DFT results

crystal & space group & case & theory & remark & result & experimental value \\
\hline
InGa5As6 & P3m1 & -3% uniaxial strain along [0001] & DFT-r2SCAN & - & calculated minimum direct energy gap 0.455 eV & - \\
Cu & - & - & DFT-r2SCAN & - & density of states N(E) averaged over approximately E_F ± 0.2 eV 0.283 states/eV per atom; average Fermi velocity 11.53 10⁵ m/s; polycrystalline shear modulus in the Voigt-Reuss-Hill approximation 57.46 GPa; Hill Young's modulus E_H 154.3 GPa; C11 201.6 GPa; C12 145.2 GPa & shear modulus = 48 GPa (bulk), Young's modulus = 117 GPa (bulk material), C11 = 168.4 GPa (single crystal, 300 K, adiabatic), C12 = 124.9 GPa (single crystal, extrapolated to 0 K) \\
In2GaAl3P6 & P3m1 & on the lattice of In2GaAl3As6 & PET-OMat-S (machine-learned potential) & - & C44 32.68 GPa; Poisson's ratio from the Hill-averaged bulk and shear moduli 0.143; v_L (polycrystal) 5.349 km/s; transverse elastic wave velocity in the polycrystal 3.453 km/s; Debye temperature derived from elastic moduli 383.2 K & - \\
hexagonal Sb2Te & P-3m1 & biaxial ε_∥ = -1%, (0001) plane & PBE+D3(BJ) & - & strain-induced change in total energy 1.585 meV atom⁻¹; direction-averaged in-plane stress σ_ip (positive for tension) -0.754 GPa & - \\
rhombohedral ScBi2TiO6 & R3 & - & PET-OMat-S (machine-learned potential) & - & bulk elastic modulus 112 GPa & - \\
rhombohedral Y2CO & R-3m & - & MACE-MPA-0 (machine-learned potential) & - & C44 67.34 GPa; Poisson's ratio from the Hill-averaged bulk and shear moduli 0.244; v_L (polycrystal) 6.399 km/s; transverse elastic wave velocity in the polycrystal 3.725 km/s; Debye temperature derived from elastic moduli 492.6 K & - \\
orthorhombic NiFe & Pmm2 & - & DFT-PBE & doubtful: it includes the strain energy of another functional's geometry & formation energy per atom -0.02 eV/atom & - \\
ZnI2O6 & P21 & +1.5% biaxial strain in the (001) plane & DFT-r2SCAN & - & calculated band gap 3.70 eV & unstrained ZnI2O6 (P21): optical gap = 3.9 eV (at room temperature, by optical absorption) \\
HfS2 & - & ultrathin sheet & DFT-PBE & - & valence band maximum below the vacuum level 6.40 eV & - \\
orthorhombic TaNb3C4 & Pmmm & under uniaxial strain of +3% in the [001] direction, other dimensions fixed & DFT-r2SCAN & - & density of states N(E) averaged over approximately E_F ± 0.2 eV 0.341 states/eV per atom; strain-induced change in total energy 16.55 meV atom⁻¹; uniaxial tensile stress (negative in compression) 15.33 GPa & - \\
monoclinic YGaAl4N6 & Cm & ε_biax = +4.5% in the (100) plane, all other strains zero & MACE-MPA-0 (machine-learned potential) & - & strain-induced change in total energy 52.91 meV atom⁻¹; direction-averaged in-plane stress σ_ip (positive for tension) 14.07 GPa & - \\
In2GaAl2P5 & R3m & +1.2% uniaxial strain along [1-100] & DFT-r2SCAN & - & total (electronic + ionic) dielectric constant 11.2 & - \\